InAl2PAs2 (Immm), in the GaAl2PAs2 lattice; r²SCAN; DOS near EF (about ±0.2 eV) 0.317 states/eV per atom
rhombohedral Bi (R-3m); r²SCAN; DOS near EF (about ±0.2 eV) 0.071 states/eV per atom
HgGaAlTe2Se2 (C2); r²SCAN; mean nearest-neighbour (NN) distance of tellurium for a coordination number of 3 2.686 Å; mean nearest-neighbour (NN) distance of selenium for a coordination number of 3 2.532 Å
Cs2SrMg2S4 (C2/m); HSE; minimum first-shell coordination distance d_min of S 2.386 Å; maximum first-shell S–neighbour separation r_max 2.511 Å
Cs2CdS2 (Ibam), under biaxial strain of +0.8% in the (010) plane; r2SCAN50; calculated band gap 5.66 eV
NiAg4Cu2 (I4/mmm); SevenNet-0 (machine-learned potential); atomic volume 16.5 A^3/atom
SrCoSi (P4/nmm); r²SCAN; atomic volume 22.9 A^3/atom
NaBaAgHfSe4 (I-4); GGA-PBEsol; directionally averaged hole effective mass (harmonic mean) 0.620 mₑ
Ag2PbSTe2 (Cmc2_1); GGA-PBEsol (remark: without LO-TO splitting); highest phonon wavenumber at q = 0 (without LO–TO splitting) 243 cm⁻¹
Cs2MgH4 (I4/mmm); GGA-PBEsol; atomic volume 18.7 A^3/atom [measured: Cs2MgH4 (Pnma): volume = 23.59 Å³/atom (diffraction)]
In3Ga2As2Sb3 (R3m); SevenNet-0 (machine-learned potential); B0 40 GPa
NbNi3 (Pm-3n); WC; DOS near EF (about ±0.2 eV) 0.938 states/eV per atom
D03 Fe3Al, (001)-plane biaxial strain: +2%, cell clamped out of plane; TASK; magnetic moment per atom 2.02 Bohr magnetons per atom [measured: unstrained Fe3Al (Fm-3m): saturation moment per atom = 1.3 μB]
NaZnAsO4 (I-4); GGA-PBEsol; calculated direct band gap 3.252 eV
BaV2PdO8 (P-3), under biaxial strain of +1% in the (11-20) plane; vdW-DF2; atomic volume 15.5 A^3/atom
Fe2CoMn2Ni (P4mm), on the lattice of Fe2CoPt2Ni; DFT-LDA; calculated band gap 0.00 eV